First-principles data

orthorhombic NiCo8Nb2Ta [No. 25], Mn on the Co site (MnCo) (site 4 of 8), doped with 6.25% manganese
functional: DFT-PBE
remark: doubtful
cell spin magnetic moment: 7.108 Bohr magnetons

hexagonal Re7B3 [No. 186], W on the Re site (WRe) (site 3 of 3), doped with 7.14% tungsten
functional: DFT (r2SCAN)
mean density of states in a window of roughly ±0.4 eV centred on EF: 0.487 states/eV per atom

rhombohedral Al3Ga2As4Sb(11-20) [No. 160], d_slab = 8.2 Å
functional: DFT-PBE
valence band maximum below the vacuum level: 5.04 eV

monoclinic BiSbTe3 [No. 12]
functional: CHGNet 0.3.0+D3(BJ) (machine-learned potential)
cell volume per atom: 32.7 Å^3/atom

KCaCO3F [P-6m2], (11-20) surface, 10.3 Å film
functional: HSE06@PBE
calculated band gap: 5.65 eV

NaCuAs [P63/mmc]
functional: DFT-PBE
remark: doubtful
mean density of states in a window of roughly ±0.4 eV centred on EF: 0.550 states/eV per atom

cubic CaF2(311) [No. 225], d_slab = 9.7 Å
functional: DFT (LDA)
mean nearest-neighbour distance: 2.177 Å
z_max − z_min of the slab's atomic positions: 8.713 Å
minimum interatomic distance: 2.073 Å

SiO2 [Cc], (010) surface, 8.8 Å film
functional: HSE06@PBE
calculated direct band gap: 3.547 eV
observed: bulk SiO2 (P42/mnm): optical gap = 8.75 eV (single crystal, 290 K, optical absorption threshold)